First-principles data

Within GLLB-SC, Ta2MoO8 in Cmm2 (at 10 GPa) is found to have a hole mass (harmonic mean over directions) of 2.304 m_e.
Ti4C3Sb in R-3m was studied in RPA@r²SCAN, where its formation energy equals -0.81 eV/atom.
Within DFT-PBEsol, BaSiO3 in R-3m is found to have a volume of 11.7 Å³/atom.
Experiment gives unstrained RuO2 (P42/mnm) a volume of 10.45 Å³/atom (diffraction). rutile RuO2 ((001) biaxial strain, ε = -3%) was studied in optB88-vdW, where its volume equals 10.3 Å³/atom.